Calculated properties

Compound  Symmetry  Method  Bulk modulus [GPa]  expt.
beta-AgI  P6_3mc  DFT-r2SCAN  29  bulk modulus 24 GPa (295 K)